{"formula": "GaBP2", "sg": "P3m1", "xc": "GW (G₀W₀@PBE)", "computed minimum direct band gap [eV]": 1.782}
{"formula": "rocksalt BaS", "sg": "Fm-3m", "case": "biaxial ε∥ = +0.75%, (111) plane", "xc": "GW (G₀W₀@PBE)", "computed minimum direct band gap [eV]": 3.595, "experimental value": "unstrained BaS (NaCl structure, Fm-3m): smallest direct gap = 3.94 eV (2 K, at X)"}
{"formula": "rutile SnO2", "sg": "P42/mnm", "case": "+4.5% biaxial strain in the (001) plane", "xc": "rigid-ion Morse (force field)", "mean atomic volume [Å³ per atom]": 13, "experimental value": "unstrained SnO2 (P42/mnm): volume = 11.97 Å³/atom (diffraction)"}
{"formula": "LiF", "sg": "Fm-3m", "case": "uniaxial strain ∥ [001]: +3%", "xc": "PBE", "E_strained − E_unstrained [meV per atom]": 1.743, "uniaxial stress σ (positive in tension) [GPa]": 2.101}
{"formula": "CsCl-type RuTi", "xc": "r2SCAN", "mean atomic volume [Å³ per atom]": 14, "experimental value": "volume = 14.47 Å³/atom (diffraction)"}
{"formula": "In2PSb", "sg": "R-3m", "xc": "PET-OMat-S (machine-learned potential)", "lowest q = 0 optical phonon frequency ν_opt (minus sign if imaginary) [cm-1]": 60.29}
{"formula": "W3Mo", "sg": "P4/mmm", "xc": "r2SCAN", "density of states within about 0.2 eV of the Fermi energy [states/eV per atom]": 0.465}
{"formula": "face-centered cubic Pb", "case": "external pressure of 2 GPa", "xc": "PBEsol", "density of states within about 0.2 eV of the Fermi energy [states/eV per atom]": 0.478, "average Fermi velocity [10⁵ m/s]": 14.68, "VRH shear modulus G [GPa]": 14.09, "Hill-averaged Young's modulus [GPa]": 39.02, "c11 [GPa]": 65.37, "c12 [GPa]": 52.21, "experimental value": "Pb (Fm-3m) at ambient pressure: shear modulus = 5.4 GPa (polycrystal, rolled), C12 = 42 GPa (single crystal, 298 K); Pb (fcc, Fm-3m) at ambient pressure: Young's modulus = 15.9 GPa, C11 = 49.66 GPa (single crystal, 296 K)"}